PBEsol+D3(BJ) gives Ca3CSe (space group Pm-3m) a bulk modulus B0 of 51 GPa.
GGA-PBEsol predicts that Ga4P3As (space group Cm, no. 8) has a bulk modulus B0 of 81 GPa.
PET-OMat-S (machine-learned potential) predicts that fcc Fe (space group Fm-3m) (remark: not the ground state) has a bulk modulus B0 of 106 GPa. As measured, it has a bulk modulus of 127 GPa (fcc, zero-pressure value from linear pressure fit, synchrotron X-ray diffraction).
PET-OMat-S (machine-learned potential) gives Ta2NbC3 (space group P-62c) a bulk modulus B0 of 252 GPa.
GGA-PBEsol gives Al2Ba (space group Fd-3m, no. 227) a bulk modulus B0 of 47 GPa.
PET-MAD-S 1.6 (machine-learned potential) gives W5V2N7 (space group Amm2, no. 38) a bulk modulus B0 of 332 GPa.
PET-OMat-S (machine-learned potential) predicts that Zr4C3N (space group Pm-3m, no. 221) has a bulk modulus B0 of 219 GPa.
PBE+D3(BJ) gives GeSSe (space group P3m1, no. 156) a bulk modulus B0 of 40 GPa.
RPBE gives rhombohedral GeSe (remark: doubtful: it relaxed to a cell whose proportions differ from the given one's by over 8%) a bulk modulus B0 of 24 GPa. Experiment gives GeSe (Pnma) a bulk modulus of 37.9 GPa.
r2SCAN+rVV10 predicts that NiZrF6 (space group Fm-3m) has a bulk modulus B0 of 97 GPa.
MACE-MPA-0 (machine-learned potential) predicts that Ga2InBSb4 (space group P3m1, no. 156) has a bulk modulus B0 of 52 GPa.
PET-OMat-S (machine-learned potential) gives CoMnC2O6 (space group R-3, no. 148) a bulk modulus B0 of 104 GPa.
PET-OMat-S (machine-learned potential) predicts that Sr2FeSeO6 (space group Fm-3m) has a bulk modulus B0 of 126 GPa.
SevenNet-l3i5 (machine-learned potential) predicts that ReCs2Cl6 (space group Fm-3m, no. 225) has a bulk modulus B0 of 9 GPa.
CHGNet 0.3.0 (machine-learned potential) predicts that WTaO5 (space group Amm2, no. 38) has a bulk modulus B0 of 166 GPa.
MACE-MPA-0 (machine-learned potential) predicts that SnGeSeTe (space group R3m) has a bulk modulus B0 of 28 GPa.
Tersoff (force field) predicts that diamond-cubic Ge (space group Fd-3m) has a bulk modulus B0 of 76 GPa. Experimentally, Ge (Fd-3m) has a bulk modulus of 77.2 GPa (isothermal).
PET-OMAD-S (machine-learned potential) predicts that ZrHf2CN2 (space group Imm2, no. 44) has a bulk modulus B0 of 242 GPa.
SevenNet-0 (machine-learned potential) predicts that Hf2Ti3MoN6 (space group Cm) has a bulk modulus B0 of 259 GPa.
PET-OMat-S (machine-learned potential) predicts that CoCdCr4O8 (space group F-43m) (remark: not the ground state) has a bulk modulus B0 of 160 GPa.
r2SCAN meta-GGA gives In2AlBi3 (space group P3m1) a bulk modulus B0 of 38 GPa.
PET-MAD-S 1.6 (machine-learned potential) gives ZnSnSe2 (space group R-3m, no. 166) a bulk modulus B0 of 63 GPa.
GGA-PBEsol gives PbGeTi2O6 (space group P4/mmm) a bulk modulus B0 of 193 GPa.
GGA-PBEsol predicts that TiSiO4 (space group Cmmm, no. 65) has a bulk modulus B0 of 257 GPa.
r2SCAN meta-GGA gives bct Sn (space group I4/mmm, no. 139) a bulk modulus B0 of 49 GPa. As measured, it has a bulk modulus of 56.65 GPa (body-centered tetragonal, high-pressure phase, extrapolated to zero pressure, diamond anvil XRD).
GGA-PBEsol gives γ-AlTi (space group P4/mmm, no. 123) a bulk modulus B0 of 121 GPa. Experimentally, AlTi (γ, P4/mmm) has a bulk modulus of 111 GPa.
GGA-PBEsol predicts that In2SbAs (space group P-4m2) has a bulk modulus B0 of 48 GPa.
PET-OMAD-S+D3(BJ) (machine-learned potential) gives NbScP2I2 (space group Pm, no. 6) a bulk modulus B0 of 31 GPa.
PET-OMAD-S+D3(BJ) (machine-learned potential) predicts that Sn3SiS4Se4 (space group P-3m1, no. 164) has a bulk modulus B0 of 44 GPa.
GFN1-xTB (tight binding) predicts that rock-salt InN (space group Fm-3m, no. 225) has a bulk modulus B0 of 125 GPa. Experiment gives InN (Fm-3m) a bulk modulus of 170 GPa (rocksalt).
DFT-LDA predicts that SnHgSTe (space group Pmm2) has a bulk modulus B0 of 39 GPa.
PET-OMat-S (machine-learned potential) gives Hf3ZrN4 (space group C2/m, no. 12) a bulk modulus B0 of 249 GPa.